tetragonal TaW [I41/amd]; DFT (PBEsol) (remark: doubtful: it includes the strain energy of another functional's geometry); formation energy from the elements: -0.04 eV/atom
cubic NbW [Pm-3m]; DFT (PBEsol); formation energy from the elements: -0.05 eV/atom
trigonal GeSi3C3Sn [P3m1]; DFT (r2SCAN) (remark: doubtful: it includes the strain energy of another functional's geometry); formation energy from the elements: -0.01 eV/atom
β-CoAl; SevenNet-l3i5 (machine-learned potential); formation energy from the elements: -0.65 eV/atom [experimental value: formation enthalpy = -108 kJ/mol (give or take 0.03, by calorimetry, though another measurement gave -0.694 eV)]
Fe2Co3Ni3 [Pmmm]; PET-OMat-S (machine-learned potential); formation energy from the elements: -0.05 eV/atom
TaW5 [P2/m]; PW91; formation energy from the elements: -0.06 eV/atom
hexagonal NiSc2SnO6 [P-6m2]; optB88-vdW; formation energy from the elements: -2.50 eV/atom
Hf4Sn2SiGeO16 [P-4m2]; rSCAN (remark: doubtful: it includes the strain energy of another functional's geometry); formation energy from the elements: -2.83 eV/atom
orthorhombic ordered In0.875Al0.125As [Pmm2]; DFT (PBEsol); formation energy from the elements: -0.22 eV/atom
cubic ordered Mg0.75Zn0.25Se [Pm-3m]; DFT (PBEsol); formation energy from the elements: -1.04 eV/atom
orthorhombic SrPbIr2O6 [Pmn21]; DFT (PBEsol) (remark: doubtful: it includes the strain energy of another functional's geometry); formation energy from the elements: -1.29 eV/atom
rhombohedral Ga3B2Sb5 [R3m]; DFT (r2SCAN); formation energy from the elements: 0.15 eV/atom
tetragonal ordered Ti0.5Zr0.5O2 [P-4m2]; DFT (PBE); formation energy from the elements: -3.12 eV/atom [experimental value: ZrTiO4 (alloy, Pbcn): formation enthalpy = -2024 kJ/mol (298 K, oxide-melt solution calorimetry)]
WNb3O8 [Pmmm]; DFT (PBE); formation energy from the elements: -2.36 eV/atom
orthorhombic NbRuIrCo [Pmmm]; MACE-MPA-0 (machine-learned potential); formation energy from the elements: -0.29 eV/atom
tetragonal ordered Sn0.1Si0.9 [I-4]; PET-OMat-S (machine-learned potential); formation energy from the elements: 0.04 eV/atom
rhombohedral YSc3O6 [R3]; DFT (PBEsol) (remark: doubtful: it includes the strain energy of another functional's geometry); formation energy from the elements: -3.62 eV/atom
In4TeSeS2 [P3m1]; DFT-LDA; formation energy from the elements: -0.47 eV/atom
orthorhombic CrZn3As2Cl2 [Cmm2]; DFT-LDA (remark: doubtful: it includes the strain energy of another functional's geometry); formation energy from the elements: -0.27 eV/atom
rhombohedral Mg2GeSiO6 [R3]; RPBE (remark: doubtful: it includes the strain energy of another functional's geometry); formation energy from the elements: -2.18 eV/atom
monoclinic Pt2Ni2SiGe3 [Pm]; RPBE (remark: doubtful: it includes the strain energy of another functional's geometry); formation energy from the elements: -0.39 eV/atom
cubic ordered Sn0.5Ge0.5O2 [F-43m]; DFT (PBE); formation energy from the elements: -1.35 eV/atom
MgGeSi2O7 [C2]; r2SCAN+D3(BJ); formation energy from the elements: -2.71 eV/atom
monoclinic Fe5Co2MnPtNi [Pm]; DFT (r2SCAN) (remark: doubtful: it includes the strain energy of another functional's geometry); formation energy from the elements: -0.08 eV/atom